| Formula | Space group | System | experiment | Method | Remark | Result |
|---|---|---|---|---|---|---|
| Pd2Au3Ag2Si3 | P2/m | - | - | GGA-PBE | doubtful: it includes the strain energy of another functional's geometry | formation enthalpy -0.1 eV/atom |
| cubic GeTe | Fm-3m | - | a = 5.996 Å (rock salt), density 6.14 g/cm³ (halite) | rev-vdW-DF2 | - | lattice parameter a 5.985 Å; ρ 6.205 g cm⁻³; average nearest-neighbor distance 2.992 Å; smallest separation between any germanium atom and another atom 2.992 Å |
| Sr4V3O10 | I4/mmm | +1% (001) biaxial strain, out-of-plane dimension fixed | - | SevenNet-l3i5 (machine-learned potential) | - | strain energy Es 1.800 meV/atom; average in-plane stress (tensile positive) 2.218 GPa |
| InB2N2Sb | Cm | pressure: 3 GPa | - | GGA-PBEsol | doubtful: the gap is so narrow that the bands may be crossed or inverted | calculated smallest direct gap 0.518 eV |
| Li7TaO6 | R3 | under uniaxial strain of +3% in the [0001] direction | - | DFT-LDA | - | mean strain normal to the load axis -0.826 % |
| Pb3S2Se | Cmmm | - | - | GGA-PBE | doubtful: the cells may differ in a second way, such as a distortion that only some of them made, so their differences needn't come from the stated change | volume 28 Å³ per atom |
| Ti4Nb4Si5Ge3 | Pm | - | - | GGA-PBE | doubtful: it includes the strain energy of another functional's geometry | formation enthalpy -0.4 eV/atom |
| InN | - | - | volume 15.39 Å³/atom (diffraction) | r²SCAN | - | volume 16 Å³ per atom |